Calculated properties

formula	space group	method	cell volume per atom [Å3/atom]	measured
Ba3V2O8	#166	r²SCAN	16.1	volume = 15.70 Å³/atom (diffraction)
AgPd(IO3)3	#2	LAK	16.4	volume = 15.61 Å³/atom (173 K, diffraction)
SrGeO3	Pm-3m	SCAN	11.0	SrGeO3 (C2/c): volume = 15.91 Å³/atom (293 K, diffraction)
delafossite CoPdO2	R-3m	r2SCAN+D4	10.2	-
B1 KH	-	BLYP	23.8	volume = 23.15 Å³/atom (diffraction)
L21 Pd2ZrAl	-	optB88-vdW	16.8	-
hcp Gd	P63/mmc	LAK	35.8	volume = 33.10 Å³/atom (diffraction)
ZrGeTe4	#36	r²SCAN	31.4	volume = 29.04 Å³/atom (150 K, diffraction)
C15 HfCo2	Fd-3m	rVV10	13.6	volume = 13.68 Å³/atom (diffraction)
Na3Sn2ClF6	#167	rev-vdW-DF2	17.3	-
vacancy-ordered double perovskite Cs2SnBr6	-	optB86b-vdW	35.0	-
NaLuS2	#166	PBE	22.0	volume = 21.49 Å³/atom (293 K, diffraction)
LiCrGe2O6	#14	r2SCAN+U	10.8	volume = 10.79 Å³/atom (295 K, diffraction)
C14 ScOs2	-	r²SCAN	16.5	-
Mn2ZnAs2	#164	BLYP	22.9	volume = 19.13 Å³/atom (diffraction)
YFe3	R-3m	PET-OMATPES (a learned potential that was trained on r2SCAN), at its own relaxed structure and not DFT's	15.7	-